Simulation summary

PET-OMat-S (machine-learned potential) gives Ni4Mn4Fe in I4/mmm, no. 139 (remark: not the ground state) an elastic stiffness coefficient c44 of 151.5 GPa, an isotropic Poisson ratio (VRH) of 0.152, a polycrystalline longitudinal sound velocity of 5.300 km s⁻¹, a polycrystalline shear wave velocity of 3.396 km s⁻¹ and a θD^el of 504.2 K.
MACE-MPA-0 (machine-learned potential) predicts that W3NP in I4/mcm, no. 140 has a formation energy of 0.0 eV/atom.
EAM (force field) predicts that TiNi4Au in F-43m has a VRH shear modulus G of 59.58 GPa, a Young's modulus (Voigt–Reuss–Hill average) of 157.8 GPa, an elastic stiffness coefficient c11 of 214.2 GPa, an elastic stiffness coefficient c12 of 117.8 GPa, an elastic stiffness coefficient c44 of 68.62 GPa and an isotropic Poisson ratio (VRH) of 0.325.
HSE predicts that Na6Cs3SbAs2O12 in I222, no. 23 has a calculated direct gap Eg,dir of 4.629 eV.
mBEEF predicts that AlSc3O in Pm-3m, no. 221 has an average DOS within approximately ±0.2 eV of the Fermi level of 0.714 states/eV per atom.
HSEsol gives SnSSe in Pm, no. 6 a calculated E_gap of 1.4 eV. In the lab, SnSSe (alloy, P-3m1) shows a band gap of 1.59 eV (nanostructure, diffuse reflectance).
GGA-PBEsol gives Cr2CaO5 in P2_1/m, no. 11 (remark: not the ground state) a total magnetic moment per atom of 0.0 μ_B/atom.
HSE gives IrTiGe in P-62m, no. 189 a calculated E_gap of 0.0 eV. As measured, IrTiGe (Pnma) has a band gap of 0 eV (a metal, no gap).
GGA-PBEsol gives La2PdNiSb2 in P-6m2 a K0 of 89 GPa.
GGA-PBEsol gives Ag4AuEr in F-43m, no. 216 (remark: not the ground state) a volume of 19 A^3/atom.
r²SCAN predicts that Ta6MoW4Cu in Imm2 has a volume of 17 A^3/atom.
SevenNet-0 (machine-learned potential) gives Zr6N in P-31m, no. 162 (+1% uniaxial strain along [11-20]) a volume of 21 A^3/atom.
PET-OMat-S (machine-learned potential) predicts that YBiO4 in I41/amd (-2.4% biaxial strain in the (001) plane) has a volume of 16 A^3/atom.
GGA-PBEsol gives Ga2GeO5 in Cmcm a formation energy of -1.9 eV/atom.
GFN1-xTB (tight binding) predicts that HgCdCu4Cl8 in Amm2, no. 38 has a K0 of 16 GPa.
r²SCAN predicts that CrMo2Zr2C5 in R3m, no. 160 (+2% uniaxial strain along [0001], other dimensions held) has an average DOS within approximately ±0.2 eV of the Fermi level of 0.254 states/eV per atom, a spin polarisation in the vicinity of the Fermi level of 10.36 %, a maximum spin magnetic moment on a single atom of 2.292 Bohr magnetons, a strain energy Es of 6.282 meV per atom and a uniaxial tensile stress (negative in compression) of 8.917 GPa.